Compound; Space group; System; lab value; Method; Remark; Result
CdAl2Se4; I-42m; on the lattice of CuAl2Se4; CdAl2Se4 (I-4): optical gap = 2.95 eV (assuming a direct transition, at room temperature, by optical transmittance and reflectance, on a single crystal); PBEsol; -; calculated E_g 1.8 eV
PbV2O6; C222; -; PbV2O6 (Pnma): formation enthalpy = -1842 kJ/mol, or -2.121 eV/atom (room-temperature solution calorimetry); vdW-DF2; doubtful: it includes the strain energy of another functional's geometry; E_form -2.4 eV/atom
rocksalt CdS; Fm-3m, No. 225; (001)-plane biaxial strain: +2%; -; SCAN+rVV10; -; "E_strain 6.656 meV per atom; average in-plane stress (σ_xx + σ_yy)/2 (tensile > 0) 2.992 GPa"
VIr2Zn; P4/mmm; -1% biaxial strain in the (001) plane; -; PET-OMat-S (machine-learned potential); -; atomic volume 14 Å3/atom